DFT (LDA) gives monoclinic calcium hafnium tantalum nitride (Ca4Hf3Ta2N10) (C2/m) (compare: mixture) a band gap calculated within the local density approximation of 0.61 eV.

r2SCAN+rVV10 gives the (100) surface of (CO2)(TeF6) (P-1) an E_surf of 0.09 J m-2.

DFT-r2SCAN gives cubic intermetallic Li3Mn5Pt4Sn4 (P-43m) a density ρ of 9.99 g/cm3, an energy relative to competing phases of 29 meV/atom, a cohesive energy of 4.07 eV per atom and an electronic DOS g(EF) of 0.29 per eV per atom.

DFT-r2SCAN predicts that cubic cobalt oxide (CoO2) (Fd-3m) has a shear elastic modulus of 57 GPa and a Young's modulus (Y) of 147 GPa.

DFT-r2SCAN gives the (001) surface of Cs2Li2CuGaS4 (Ibam) (remark: may be polar) an E_surf of 0.95 J m-2.

DFT-r2SCAN gives monoclinic NaAgAu2Ti2O6 (C2) a shear elastic modulus of 49 GPa and a Young's modulus (Y) of 130 GPa.

Measurements on LiAlO2 (R-3m) find a density of 3.4 g/cm³ (α, theoretical density). DFT-HSE06 gives layered alpha-LiAlO2 a calculated min. direct gap of 8.58 eV, a density ρ of 3.43 g/cm3 and an energy relative to competing phases of -81 meV/atom.

r2SCAN+rVV10 gives trigonal copper tin iodide (Cu19Sn20I) (P3m1) a net magnetic moment μ of 0.00 μB per atom.

Measurements on PrSi (FeB-type orthorhombic, Pnma) find a saturation moment per atom of 1.44 μB (single crystal, 2 K, isothermal magnetisation). revTPSS gives tetragonal praseodymium silicide (PrSi) (I41/amd) (remark: 4f moments left out) a net magnetic moment μ of 0.00 μB per atom.

DFT-r2SCAN predicts that tetragonal Tl4BeAl4Si2S13 (I-4c2) has a formation enthalpy of -0.98 eV per atom.

DFT-r2SCAN predicts that Be2SiC2 (Pmm2) has a shear elastic modulus of 215 GPa and a Young's modulus (Y) of 482 GPa.

r2SCAN+U gives orthorhombic NaAl7Cr7Sb8TeO48 (Cmm2) a cell volume per atom of 10.2 Å³ per atom.

DFT-r2SCAN gives the (110) face of tetragonal cobalt beryllium silicide (Co2Be3Si) (P4mm) an E_surf of 2.00 J m-2.

DFT-HSE06 predicts that monoclinic LiCu4Cd10Ga5S20 (P2) has a calculated min. direct gap of 1.77 eV and a calculated Eg (with SOC) of 1.65 eV.

DFT-r2SCAN predicts that the (310) face of orthorhombic scandium titanium nitride (ScTi5N3) (Pmn21) has an E_surf of 2.52 J m-2.

r2SCAN+U+rVV10 predicts that rhombohedral lithium nickel tantalum oxide (Li3Ni3TaO7) (R3) has a K0 of 150 GPa.

DFT-HSE06 predicts that GaAl2P3 (Cmc21) has a calculated Eg of 2.45 eV.

r2SCAN+rVV10 predicts that orthorhombic lanthanum silver antimonide (LaAg2Sb2) (Cmcm) has a shear elastic modulus of 31 GPa and a Young's modulus (Y) of 80 GPa.

DFT-r2SCAN gives a neutral oxygen vacancy in triclinic CsBa7Ir12O36(O2) (P1) a change in net magnetic moment per vacancy of 0.01 μB.

DFT-r2SCAN predicts that tetragonal RaBa3SrO(O2)4 (I4mm) has a cell volume per atom of 17.1 Å³ per atom.

DFT-r2SCAN predicts that the (001) face of orthorhombic manganese nickel antimonide (Mn3NiSb3) (Pnma) has a WF of 4.55 eV.

DFT-r2SCAN gives the (001) face of monoclinic lanthanum manganese oxide (La2Mn3O9) (C2/m) an E_surf of 1.28 J m-2.

DFT-r2SCAN predicts that orthorhombic ZrTa2B4As2 (Immm) has a formation enthalpy of -0.61 eV per atom.

DFT-HSE06 gives KLaCuWO6 (P21/m) a calculated min. direct gap of 3.85 eV, a density ρ of 6.45 g/cm3 and an energy relative to competing phases of 45 meV/atom.